{"formula": "lithia (Li2O)", "sg": "P42/mnm", "case": "(001) facet, 18.4 Å thick", "expt.": "bulk Li2O (Fm-3m): band gap = 8.0 eV", "xc": "GW (G0W0 from r2SCAN)", "remark": "doubtful", "calculated band gap [eV]": 5.57}
{"formula": "Cu2GePd6", "sg": "P-62m", "case": "(10-10) facet, 18.8 Å thick", "xc": "HSE03", "calculated band gap [eV]": 0.00}
{"formula": "Cr3C", "sg": "Pnma", "case": "(010) surface, 13.2 Å film", "xc": "HSE12s", "calculated band gap [eV]": 0.00}
{"formula": "CoV11", "sg": "Immm", "case": "(001) facet, 18.4 Å thick", "xc": "HSE06 hybrid DFT", "calculated band gap [eV]": 0.00}
{"formula": "YScCO", "sg": "C2/m", "xc": "HSE06 hybrid DFT", "calculated band gap [eV]": 1.09}
{"formula": "AgHfPd2", "sg": "P4/mmm", "xc": "WC", "calculated band gap [eV]": 0.00}
{"formula": "BaLa2Pt", "sg": "R-3m", "case": "(11-20) facet, 6.3 Å thick", "xc": "HISS", "calculated band gap [eV]": 0.00}
{"formula": "Co5Ir4", "case": "(110) thin film, t_film ≈ 11 Å, surface ∥ parent {100}_cubic, outermost Co → Ru", "xc": "HSE06 hybrid DFT", "calculated band gap [eV]": 0.00}
{"formula": "Al2Au5Mg", "sg": "Cmmm", "xc": "r2SCAN meta-GGA", "calculated band gap [eV]": 0.00}
{"formula": "Al2IrSc", "sg": "Cmcm", "case": "(001) facet, 3.5 Å thick", "xc": "GGA-PBEsol", "calculated band gap [eV]": 0.00}
{"formula": "CaAuAl2", "sg": "Cmcm", "case": "(001) surface, 14.0 Å film", "xc": "HSEsol", "calculated band gap [eV]": 0.00}
{"formula": "CuPtZn3", "sg": "C2/c", "case": "(001) facet, 4.3 Å thick", "xc": "r2SCAN meta-GGA", "calculated band gap [eV]": 0.00}
{"formula": "Hf2SnS5Se", "sg": "Cm", "xc": "r2SCAN+D3(BJ)", "calculated band gap [eV]": 0.90}
{"formula": "SnGeBi4Se8", "sg": "Cm", "case": "sheet, 1 layer", "xc": "HSEsol", "calculated band gap [eV]": 0.19}
{"formula": "TbPtSb", "sg": "F-43m", "xc": "HISS", "remark": "doubtful", "calculated band gap [eV]": 0.87}
{"formula": "aluminum oxide chloride (AlOCl)", "sg": "Pca21", "xc": "HSE06+D3", "calculated band gap [eV]": 5.69}